Formula & Space group & Theory & V/N [A^3/atom] & experimental value \\
\hline
LaCuTeS & P21/c & r2SCAN+rVV10 & 23.4 & volume 23.46 Å³/atom (153 K, diffraction) \\
HfSe$_3$ & P2$_1$/m & rev-vdW-DF2 & 23.4 & - \\